Q: What does r2SCAN, of the electrons alone, at long wavelengths give for Ba₂YAsO₆ (space group Fm3̄m)?
A: The refractive index is 2.030 and the birefringence is 0.000.

Q: What does r2SCAN give for antifluorite Rb2O (space group Fm-3m)?
A: The formation energy is -1.06 eV/atom.
Measurements on Rb2O (Fm-3m) find a formation enthalpy of -339 kJ/mol (298 K, Kubaschewski thermochemical tables).

Task: estimate the PBEsol result for K2Al2Sb2O7 (space group R-3m).
Answer: highest vibration at Γ, without the longitudinal shift 1009 cm⁻¹

Q: What does r2SCAN give for AlSiS4 (space group C2/m)?
A: The formation energy is -0.81 eV/atom.

Task: estimate the r2SCAN result for NaPtH₂ (space group P4/mmm).
Answer: density 8.21 g/cm³, energy above competing phases 101 meV/atom, cohesive energy 3.19 eV/atom and states at Fermi level 0.11 per eV per atom

Q: What does r2SCAN give for CaMoB₄ (space group Cmmm)?
A: The density is 4.69 g/cm³, the cohesive energy is 5.81 eV/atom and the states at Fermi level is 0.201 per eV per atom.

Task: estimate the r2SCAN result for CsTaO₃ (space group Fd3̄m).
Answer: density 7.52 g/cm³, energy above competing phases 73 meV/atom and cohesive energy 6.22 eV/atom

Task: estimate the r2SCAN result for zinc-blende NaCl.
Answer: formation energy -1.99 eV/atom
When NaCl (halite, Fm-3m) is measured, the formation enthalpy is -411 kJ/mol (298.15 K).

Q: What does HSE06 give for SnWO₄ (space group C2/c)?
A: The formation energy is -1.78 eV/atom.
Experimentally, SnWO4 (phase not stated) has a formation enthalpy of -1163 kJ/mol (298 K).

Task: estimate the PBE0 result for CsNaLi3Cl5 (space group Pm).
Answer: volume 25.0 Å³/atom

Q: What does r2SCAN give for MgInP₈ (space group P1̄)?
A: The volume is 20.0 Å³/atom.

Q: What does r2SCAN give for rock-salt MgSe?
A: The volume is 20.5 Å³/atom.